{"formula": "Ga2Y4O9 (20-1)", "sg": "C2/m", "xc": "r²SCAN", "ionization potential [eV]": 6.03}
{"formula": "Na2Li2Sr2CaSi2N6", "sg": "P1", "xc": "HSE06", "calculated band gap [eV]": 3.02}
{"formula": "ScMgCsSe2S", "sg": "P21/m", "xc": "HSE06", "calculated least direct gap [eV]": 2.80, "calculated band gap with spin-orbit coupling [eV]": 2.73}
{"formula": "TlNi15AlSi7O32", "sg": "Cm", "xc": "B3LYP", "calculated band gap [eV]": 3.85}
{"formula": "Al2Os2Fe2WTi (110)", "sg": "I-42d", "case": "non-spin-polarized", "xc": "r²SCAN", "work function [eV]": 4.77}
{"formula": "PdHf18Sn5O48", "sg": "C2", "xc": "r²SCAN", "formation energy [eV/atom]": -3.22}
{"formula": "Pt4Cu3CaO12", "sg": "Im-3", "xc": "r2SCAN+U", "calculated least direct gap [eV]": 0.82}
{"formula": "La3AsTe3", "sg": "P213", "xc": "r2SCAN+rVV10", "shear modulus [GPa]": 32, "Young's modulus [GPa]": 82}
{"formula": "Al", "sg": "Pm", "experimental value": "Al (Fm-3m): volume 16.60 Å³/atom (diffraction)", "xc": "r²SCAN", "volume [Å³/atom]": 17.9}
{"formula": "Al2Ti (114)", "sg": "I41/amd", "xc": "r²SCAN", "work function [eV]": 4.33}
{"formula": "TaNiNdCaO6", "sg": "Pc", "xc": "HSE06, on the structure from r2SCAN+U, of the electrons alone, at long wavelengths", "refractive index": 2.071, "birefringence": 0.026}
{"formula": "Pt17NiS36", "sg": "P2/m", "xc": "r2SCAN+rVV10", "shear modulus [GPa]": 35, "Young's modulus [GPa]": 84}